1. In5P3As2 (I-4m2): PET-MAD-S 1.6 (machine-learned potential) formation energy -0.37 eV/atom
2. hexagonal La2O3 (P-3m1), -3% biaxial strain in the (11-20) plane: HSE calculated smallest direct gap 5.429 eV [experiment: La2O3 (C-form, Ia-3): optical gap = 5.6 eV (film, onset of strong absorption, UV absorption edge)]
3. Zr3VC4 (Pm-3m): GGA-PBEsol density of states within about 0.2 eV of the Fermi level 0.337 states/eV per atom
4. CdAlS2Cl (P2/m): DFT-LDA hole mass (harmonic mean over directions) 0.777 m_e, shear modulus (Hill average) 21.44 GPa, Young's modulus (Hill average) 56.48 GPa, Poisson's ratio (Hill average) 0.317, longitudinal speed of sound in a polycrystal 4.665 km/s
5. Ta2Ag (Cmmm): GGA-PBE calculated band gap 0.00 eV
6. hafnium zirconium niobium nitride (HfZr2Nb2N5) (R3m), +1.6% (0001) biaxial strain: GGA-PBE (remark: doubtful) energy relative to the unstrained cell 7.393 meV/atom
7. NbTaLiNaO6 (R3), +2.4% (0001) biaxial strain: GGA-PBE volume 12.1 Å³/atom
8. Ti2Co3Al3 (P-4m2), -0.75% biaxial strain in the (001) plane: GGA-PBE density of states within about 0.2 eV of the Fermi level 0.992 states/eV per atom, energy relative to the unstrained cell 1.079 meV/atom, mean in-plane stress, positive in tension -1.575 GPa
9. SrCaFe2O6 (P4/mmm): GGA-PBEsol density of states within about 0.2 eV of the Fermi level 0.201 states/eV per atom, spin polarisation near the Fermi level -26.08 %, largest spin moment on one atom 2.930 μB
10. Na2PtI6 (Fm-3m): GGA-PBE volume 39.3 Å³/atom
11. Fe2Pd intermetallic (I4/mmm): MACE-MPA-0 (machine-learned potential) shear modulus (Hill average) 50.55 GPa, Young's modulus (Hill average) 135.7 GPa, elastic constant C11 240.3 GPa, elastic constant C12 51.56 GPa, elastic constant C13 132.4 GPa, elastic constant C33 183.2 GPa
12. rock-salt strontium telluride (Fm-3m), ε = +2% along [111], all other strain components zero: r²SCAN energy relative to the unstrained cell 1.851 meV/atom, uniaxial stress, positive in tension 1.122 GPa
13. ruthenium tungsten oxide (RuWO5) (P4/nmm): GGA-PBEsol magnetic moment 0.03 μB/atom
14. Hg5Se4Te (I-4m2), uniaxial [001] strain of -2%: Stillinger-Weber (force field) (remark: without LO-TO splitting) highest zone-center phonon 215 cm-1
15. InGaO3 (C2/m): SevenNet-l3i5 (machine-learned potential) volume 12.0 Å³/atom [experiment: InGaO3 (P63/mmc): volume = 11.42 Å³/atom (diffraction)]
16. hafnium zirconium sulfide (HfZrS4) (P-3m1), biaxially strained by +4.5% in the (0001) plane, cell otherwise fixed: DFT-LDA (remark: without LO-TO splitting) highest zone-center phonon 314 cm-1
17. palladium platinum silicide (PdPtSi2) (Pmn21): r²SCAN density of states within about 0.2 eV of the Fermi level 0.249 states/eV per atom
18. MnTe (manganese telluride) (P63/mmc): r²SCAN volume 24.5 Å³/atom [experiment: volume = 25.08 Å³/atom (diffraction)]
19. potassium bismuth chloride (KBiCl4), 2D slab, cell parameters taken from AgBiCl4: GGA-PBEsol electron affinity 4.70 eV
20. LiCa2InO4 (P4/mmm): rSCAN calculated band gap 0.00 eV
21. full-Heusler InFeCo2: GGA-PBEsol (remark: doubtful) density of states within about 0.2 eV of the Fermi level 0.341 states/eV per atom, spin polarisation near the Fermi level 23.59 %
22. ZnPbNCl (P3m1): PBE0 calculated band gap 2.79 eV
23. vanadium niobium oxide (VNbO4) (Cm): AM05 density of states within about 0.4 eV of the Fermi level 0.329 states/eV per atom, spin polarisation near the Fermi level 51.49 %, largest spin moment on one atom 1.617 μB
24. GeSi4 (C2): GGA-PBEsol lattice constant a 12.24 Å, lattice constant b 5.473 Å, lattice constant c 8.653 Å, density 2.998 g/cm³, mean distance to the nearest neighbour 2.360 Å, β of the conventional cell 135.0 °
25. 4H-silicon carbide, -0.75% (0001) biaxial strain: GW (G0W0@PBE) calculated smallest direct gap 4.256 eV [experiment: unstrained SiC (cubic, F-43m): smallest direct gap = 6.0 eV (300 K)]
26. PdNi6CuIn4 intermetallic (Pmm2): GGA-PBEsol (remark: doubtful: it includes the strain energy of another functional's geometry) formation energy -0.02 eV/atom
27. NiCuSeTe (R3m), at 8 GPa: AM05 density of states within about 0.2 eV of the Fermi level 0.584 states/eV per atom, mean Fermi velocity 5.751 10⁵ m/s
28. bcc sodium: DFT-LDA density of states within about 0.2 eV of the Fermi level 0.434 states/eV per atom, mean Fermi velocity 10.98 10⁵ m/s, Drude plasma energy (mean over directions) 6.272 eV, resistivity times mean free path, ρλ (mean over directions) 13.24 10⁻¹⁶ Ω m² [experiment: plasma energy = 5.7 eV (Drude fit to optical data)]
29. tungsten molybdenum selenide (WMoSe4), 2D slab, uniaxially strained by +2.4% along a shortest lattice vector: GLLB-SC calculated smallest direct gap 2.025 eV
30. Sr2MgWO6 (strontium magnesium tungstate) (I4/m): LDA+U electron effective mass 1.11 m_e
31. In3GaSe2S2 (P3m1), +3% biaxial strain in the (0001) plane, other dimensions held: DFT-LDA (remark: doubtful: the gap is so narrow that the bands may be inverted) hole mass (harmonic mean over directions) 0.280 m_e
32. calcium silver arsenide (CaAgAs) (P-62m): PET-MAD-S 1.6 (machine-learned potential) (remark: without LO-TO splitting) highest zone-center phonon 238 cm-1